Simulation summary

## Be3PdTe4 in P-4m2, temperature: 300
r2SCAN+rVV10 results
κph ∥ c (300 K, BTE, r2SCAN): 5.86 W/(m K)

## Mg3HgPo4 in Pmn21, temperature: 300
r2SCAN+rVV10 results
κph ∥ c (300 K, BTE, r2SCAN): 0.67 W/(m K)

## mercury indium telluride HgIn2Te4 in R3, temperature: 300
r2SCAN+rVV10 results
κph ∥ c (300 K, BTE, r2SCAN): 0.89 W/(m K)

## zincblende ZnS, temperature: 300, grain: 20
r²SCAN results
κph ∥ c (300 K, BTE, r2SCAN): 36.13 W/(m K)
expt.: thermal conductivity = 27 W/(m K) (300 K)

## Si3C2S2 in P-4m2, temperature: 300
r2SCAN+D4 results
κph ∥ c (300 K, BTE, r2SCAN): 6.47 W/(m K)

## WMoSeS3 in P3m1, temperature: 300
r2SCAN+rVV10 results
κph ∥ c (300 K, BTE, r2SCAN): 1.05 W/(m K)

## ScTi4Ni4CuGe5 in I-4, temperature: 300
r²SCAN results
κph ∥ c (300 K, BTE, r2SCAN): 16.44 W/(m K)
relative increase in r²SCAN κ_lat at room temperature on removing phonon-isotope scattering: 6.5 %

## MgPo in R-3m, temperature: 300
r2SCAN+rVV10 results
κph ∥ c (300 K, BTE, r2SCAN): 1.86 W/(m K)

## InGaTeO6 in P42nm, temperature: 300
r²SCAN results
κph ∥ c (300 K, BTE, r2SCAN): 14.19 W/(m K)

## magnesium cadmium telluride MgCd7Te16 in R-3, temperature: 300
r2SCAN+rVV10 results
κph ∥ c (300 K, BTE, r2SCAN): 0.74 W/(m K)

## BeSi3As2 in I-4m2, temperature: 300
r²SCAN results
κph ∥ c (300 K, BTE, r2SCAN): 51.83 W/(m K)

## calcium rhenium nitride CaRe2N4 in Pnnm, temperature: 300
r²SCAN results
κph ∥ c (300 K, BTE, r2SCAN): 34.49 W/(m K)

## cesium lead germanide Cs2PbGe in C2, temperature: 300
r2SCAN+rVV10 results
κph ∥ c (300 K, BTE, r2SCAN): 0.22 W/(m K)

## calcite-type AlBO3, temperature: 300
r²SCAN results
κph ∥ c (300 K, BTE, r2SCAN): 42.53 W/(m K)

## Sc2O2Se in P-3m1, temperature: 300
r2SCAN+rVV10 results
κph ∥ c (300 K, BTE, r2SCAN): 11.98 W/(m K)

## lanthanum tantalum oxide LaTa7O19 in P1, temperature: 300
r²SCAN results
κph ∥ c (300 K, BTE, r2SCAN): 2.44 W/(m K)

## hafnium zirconium nitride Hf3Zr3N8 in Pmmn, temperature: 300
r²SCAN results
κph ∥ c (300 K, BTE, r2SCAN): 5.88 W/(m K)

## BeSiO3 in Ibam, temperature: 300
r²SCAN results
κph ∥ c (300 K, BTE, r2SCAN): 30.15 W/(m K)

## cristobalite-type BAsO4 in I-4, temperature: 300, grain: 20
r²SCAN results
κph ∥ c (300 K, BTE, r2SCAN): 37.44 W/(m K)

## HgZnTe2 in I-42d, temperature: 300
r²SCAN results
κph ∥ c (300 K, BTE, r2SCAN): 1.14 W/(m K)

## chalcopyrite GaAlN2, temperature: 300
r²SCAN results
κph ∥ c (300 K, BTE, r2SCAN): 106.50 W/(m K)
relative increase in r²SCAN κ_lat at room temperature on removing phonon-isotope scattering: 5.0 %

## BaCu2GeTe4 in P3121, temperature: 300
r2SCAN+rVV10 results
κph ∥ c (300 K, BTE, r2SCAN): 1.05 W/(m K)

## LaAlTeO6 in P312, temperature: 300
r²SCAN results
κph ∥ c (300 K, BTE, r2SCAN): 7.25 W/(m K)

## La2P3N7 in P-421m, temperature: 300
r²SCAN results
κph ∥ c (300 K, BTE, r2SCAN): 14.45 W/(m K)